According to MACE-MPA-0 (machine-learned potential), Sr2HfSnO6 [C2/m] has a Hill shear modulus of 80.97 GPa, a Hill Young's modulus EH of 205.8 GPa, a VRH Poisson's ratio of 0.271, a longitudinal sound velocity vl (polycrystalline) of 6.134 km/s, a S-wave velocity of the polycrystalline material of 3.437 km/s and a Debye temperature (elastic) of 475.1 K.

At the GFN1-xTB (tight binding) level, wurtzite InP [P63mc] shows a Hill shear modulus of 25.35 GPa, a Hill Young's modulus EH of 67.60 GPa, an elastic stiffness c11 of 102.9 GPa, an elastic stiffness c12 of 52.44 GPa, an elastic stiffness c13 of 43.13 GPa and an elastic stiffness c33 of 126.5 GPa. When InP (F-43m) is measured, the Young's modulus is 89 GPa. When InP (zincblende, F-43m) is measured, the shear modulus is 36.5 GPa (isotropic polycrystal average).

According to PET-MAD-S 1.6 (machine-learned potential), VTa4CN4 [Cm] has a Hill shear modulus of 223.7 GPa, a Hill Young's modulus EH of 531.7 GPa, a VRH Poisson's ratio of 0.189, a longitudinal sound velocity vl (polycrystalline) of 6.621 km/s, a S-wave velocity of the polycrystalline material of 4.102 km/s and a Debye temperature (elastic) of 614.4 K.

At the r²SCAN+D3(BJ)-ATM level, β-gallium selenide shows a Hill shear modulus of 18.71 GPa, a Hill Young's modulus EH of 46.47 GPa, an elastic stiffness c11 of 102.7 GPa, an elastic stiffness c12 of 26.37 GPa and an elastic stiffness c13 of 8.23 GPa.

According to PBEsol, CaMgO2 [Pmn21] has a Hill shear modulus of 38.35 GPa and a Hill Young's modulus EH of 102.2 GPa.

According to MACE-MPA-0 (machine-learned potential), ordered Ta0.5Nb0.5N [Pc] has a Hill shear modulus of 152.2 GPa, a Hill Young's modulus EH of 398.9 GPa, a VRH Poisson's ratio of 0.310, a longitudinal sound velocity vl (polycrystalline) of 6.951 km/s, a S-wave velocity of the polycrystalline material of 3.645 km/s and a Debye temperature (elastic) of 546.8 K.

According to PET-OMat-S (machine-learned potential), L12 Ni3Pt (using the MnNi3 cell parameters) has a Hill shear modulus of 115.6 GPa, a Hill Young's modulus EH of 305.5 GPa, an elastic stiffness c11 of 379.4 GPa, an elastic stiffness c12 of 237.3 GPa and an elastic stiffness c44 of 160.3 GPa.

At the PBE level, ScRh3B [Pm-3m] shows a Hill shear modulus of 98.62 GPa, a Hill Young's modulus EH of 253.7 GPa, an elastic stiffness c11 of 390.5 GPa, an elastic stiffness c12 of 101.7 GPa, an elastic stiffness c44 of 76.07 GPa and a VRH Poisson's ratio of 0.286.

According to SevenNet-0 (machine-learned potential), AlCo2Ir [P4/mmm] (remark: doubtful: it relaxed to a cell whose proportions differ from the given one's by over 8%) has a Hill shear modulus of 70.93 GPa, a Hill Young's modulus EH of 193.9 GPa, an elastic stiffness c11 of 361.0 GPa, an elastic stiffness c12 of 156.1 GPa, an elastic stiffness c13 of 223.1 GPa and an elastic stiffness c33 of 269.0 GPa.

According to CHGNet 0.3.0 (machine-learned potential), Be5Pd [F-43m] has a Hill shear modulus of 47.87 GPa, a Hill Young's modulus EH of 126.0 GPa, an elastic stiffness c11 of 177.1 GPa, an elastic stiffness c12 of 82.75 GPa, an elastic stiffness c44 of 48.33 GPa and a VRH Poisson's ratio of 0.316.

At the PET-OMat-S+D3(BJ) (machine-learned potential) level, ordered ZnSe0.5Te0.5 [P3m1] shows a Hill shear modulus of 21.35 GPa, a Hill Young's modulus EH of 56.59 GPa, an energy difference ΔE with respect to the P-4m2 phase of 9.21 meV atom⁻¹, a VRH Poisson's ratio of 0.326, a longitudinal sound velocity vl (polycrystalline) of 3.874 km/s and a S-wave velocity of the polycrystalline material of 1.970 km/s.

At the PET-OMat-S (machine-learned potential) level, MnCrB8 [C2/m] shows a Hill shear modulus of 224.8 GPa, a Hill Young's modulus EH of 527.6 GPa, a VRH Poisson's ratio of 0.174, a longitudinal sound velocity vl (polycrystalline) of 11.40 km/s, a S-wave velocity of the polycrystalline material of 7.166 km/s and a Debye temperature (elastic) of 1209 K.

According to SevenNet-l3i5 (machine-learned potential), In6Ni4Rb [P-6m2] has a Hill shear modulus of 17.14 GPa, a Hill Young's modulus EH of 47.00 GPa, an elastic stiffness c11 of 78.44 GPa, an elastic stiffness c12 of 46.43 GPa, an elastic stiffness c13 of 53.42 GPa and an elastic stiffness c33 of 84.84 GPa.

At the PBEsol level, zinc blende ZnSe shows a Hill shear modulus of 28.64 GPa, a Hill Young's modulus EH of 75.07 GPa, an elastic stiffness c11 of 89.83 GPa, an elastic stiffness c12 of 54.27 GPa and an elastic stiffness c44 of 39.41 GPa. In experiments on ZnSe (F-43m), the shear modulus is 29.1 GPa, the Young's modulus is 70.3 GPa (polycrystal, CVD material), the C11 is 80.96 GPa (cubic, single crystal, 298 K), the C12 is 48.81 GPa (cubic, single crystal, 298 K, constant E) and the C44 is 44.1 GPa (cubic ZnS structure).

At the PET-OMat-S (machine-learned potential) level, Ti2YSi2 [P-3m1] shows a Hill shear modulus of 29.03 GPa, a Hill Young's modulus EH of 77.59 GPa, an elastic stiffness c11 of 102.6 GPa, an elastic stiffness c12 of 71.71 GPa, an elastic stiffness c13 of 55.26 GPa and an elastic stiffness c33 of 145.7 GPa.

According to PET-OMat-S (machine-learned potential), CrRuO3 [R3c] (remark: not the ground state) has a Hill shear modulus of 64.12 GPa, a Hill Young's modulus EH of 173.9 GPa, a VRH Poisson's ratio of 0.356, a longitudinal sound velocity vl (polycrystalline) of 6.759 km/s, a S-wave velocity of the polycrystalline material of 3.193 km/s and a Debye temperature (elastic) of 486.7 K.

According to MACE-MPA-0 (machine-learned potential), GaGe [F-43m] has a Hill shear modulus of 9.36 GPa, a Hill Young's modulus EH of 26.13 GPa, an elastic stiffness c11 of 47.84 GPa, an elastic stiffness c12 of 38.49 GPa and an elastic stiffness c44 of 14.87 GPa.

According to PET-OMat-S (machine-learned potential), Sn8Cu3Au5 [P-3m1] has a Hill shear modulus of 24.49 GPa, a Hill Young's modulus EH of 65.99 GPa, an elastic stiffness c11 of 94.34 GPa, an elastic stiffness c12 of 58.42 GPa, an elastic stiffness c13 of 54.49 GPa and an elastic stiffness c33 of 131.5 GPa.

According to SevenNet-l3i5 (machine-learned potential), ordered K0.5Na0.5Co2Se2 [C2/m] has a Hill shear modulus of 13.53 GPa and a Hill Young's modulus EH of 36.41 GPa.

At the PET-OMat-S (machine-learned potential) level, HfTaNb4N6 [P3m1] shows a Hill shear modulus of 93.36 GPa, a Hill Young's modulus EH of 250.5 GPa, an elastic stiffness c11 of 369.8 GPa, an elastic stiffness c12 of 193.3 GPa, an elastic stiffness c13 of 224.6 GPa and an elastic stiffness c33 of 350.0 GPa.

At the EAM (force field) level, fcc platinum shows a Hill shear modulus of 62.15 GPa, a Hill Young's modulus EH of 173.6 GPa, an elastic stiffness c11 of 341.9 GPa, an elastic stiffness c12 of 250.1 GPa and an elastic stiffness c44 of 76.11 GPa. When it is measured, the shear modulus is 60.9 GPa (fcc), the Young's modulus is 170 GPa (polycrystal, wire), the C11 is 346.7 GPa (fcc, 298 K), the C12 is 250.7 GPa (cubic, single crystal) and the C44 is 76.5 GPa (single crystal, 300 K).

At the MACE-MPA-0 (machine-learned potential) level, Ga2AlSb3 [P3m1] shows a Hill shear modulus of 25.55 GPa, a Hill Young's modulus EH of 65.61 GPa, an elastic stiffness c11 of 91.48 GPa, an elastic stiffness c12 of 33.80 GPa, an elastic stiffness c13 of 26.82 GPa and an elastic stiffness c33 of 97.61 GPa.

At the MACE-MPA-0+D3(BJ) (machine-learned potential) level, ordered InCl0.25I0.75 [P3m1] shows a Hill shear modulus of 4.59 GPa, a Hill Young's modulus EH of 10.79 GPa, an elastic stiffness c11 of 9.50 GPa, an elastic stiffness c12 of 4.07 GPa, an elastic stiffness c13 of 2.02 GPa and an elastic stiffness c33 of 15.13 GPa.

At the SevenNet-l3i5 (machine-learned potential) level, SnGe4C [C2] shows a Hill shear modulus of 11.96 GPa and a Hill Young's modulus EH of 31.93 GPa.